DFT results

Zr3GeO8 (space group I-42m) ([001]–[110] shear strain: +2.25%) was studied in MS0, where its E_strained − E_unstrained equals 0.540 meV atom⁻¹ and its shear stress σs equals 0.682 GPa.

Within HISS+SOC, Ga3AsSb2 (space group P3m1) (at 4 gigapascals) is found to have a cell volume per atom of 25 A^3/atom.

KInW2O8 (space group P-3m1) was studied in HSE06, where its calculated bandgap energy equals 6.3 eV.

Within B3PW91, ordered K0.5Na0.5ZnP (space group P4mm) is found to have a cell volume per atom of 22 A^3/atom.

LiCd2GaSe4 (space group I-4) was studied in r2SCAN+rVV10 (remark: doubtful: it includes the strain energy of another functional's geometry), where its formation energy per atom equals -0.9 eV per atom.

Within SevenNet-l3i5 (machine-learned potential), GaAl3PAs3 (space group R3m) is found to have a formation energy per atom of -0.5 eV per atom.

Within PET-OMAD-S (machine-learned potential), MgNi2Al (space group Fm-3m) is found to have a longitudinal sound velocity vl (polycrystalline) of 5.728 km/s, a S-wave velocity of the polycrystalline material of 2.783 km/s and a θD^el of 400.7 K.

CdGaAlSTe2Se (space group P1) was studied in r2SCAN, where its cell volume per atom equals 29 A^3/atom.

Within DD-r2SCANH, CoI3 (space group R-3) (at 4.5 gigapascals) is found to have a calculated direct band gap of 1.512 eV.

Within optPBE-vdW, ordered CsCuClI0.5Br0.5 (space group Amm2) is found to have a cell volume per atom of 33 A^3/atom.

Mg2Zn4Se5Te (space group P3) was studied in HSE06, where its C33 equals 95.85 GPa, its C44 equals 19.26 GPa, its maximum phonon frequency at Γ (simulation cell) equals 285.5 1/cm, its νH equals 0.318, its longitudinal sound velocity vl (polycrystalline) equals 4.297 km/s and its S-wave velocity of the polycrystalline material equals 2.220 km/s.

As measured, ZrGeO4 (I41/a) has a highest zone-centre phonon of 802 cm⁻¹ (powder, Raman spectroscopy). ZrGeO4 (space group I-4m2) was studied in PBEsol (remark: without LO-TO splitting), where its highest-frequency Γ mode without LO–TO splitting equals 714 1/cm.